Simulation summary

(11-20) wurtzite indium(III) arsenide surface, 6.5 Å thick film
functional: MACE-MPA-0+D3(BJ) (machine-learned potential)
surface energy: 0.6 J/m²
lab value: InAs (F-43m): surface energy = 0.43 J/m² (single crystal, (110) face, indentation)

CaSnO3 (space group R-3)
functional: r2SCAN
density: 5.098 g/cm³
mean distance to the nearest neighbour: 2.107 Å
lattice constant a: 5.516 Å
lattice constant c: 15.34 Å
mean distance from Sn to its 6 nearest neighbours: 2.093 Å
lab value: a = 5.487, c = 15.287 Å (diffraction); CaSnO3 (perovskite type, Pnma): density = 5.572 g/cm³ (X-ray cell volume)

rhombohedral MgBi2TiS6 (space group R3, No. 146), Cd_Bi defect (site 2 of 2), 1-in-6 replacement
functional: PBEsol
remark: doubtful
net spin moment of the cell: 0.265 μB
largest spin moment on one atom: 0.018 μB

tetragonal lead sulphide (PbS) (space group I4/mmm, No. 139), neutral v_S defect, biaxially strained by +2.25% in the (001) plane, supercell of 32 atoms, lead-rich
functional: PBE
formation energy: 1.1 eV

(100) monoclinic MgZn5O6 surface (space group C2, No. 5), 14.5 Å thick film
functional: MACE-MPA-0 (machine-learned potential)
surface energy: 0.9 J/m²

NiSi, (001) film, about 8 Å thick, with Al for the outermost Si
functional: rev-vdW-DF2
density of states within about 0.2 eV of the Fermi level: 0.414 states/eV per atom

ordered GaSe0.625Te0.125S0.25, 2D sheet
functional: MS2
remark: doubtful: it includes the strain energy of another functional's geometry
energy of mixing from Ga8Se5S3 and Ga8Se5Te3 as such sheets: 3.920 meV/atom

NbRu2Al (space group Fm-3m), (110) surface, 8.7 Å film
functional: PBE
density of states within about 0.2 eV of the Fermi level: 0.585 states/eV per atom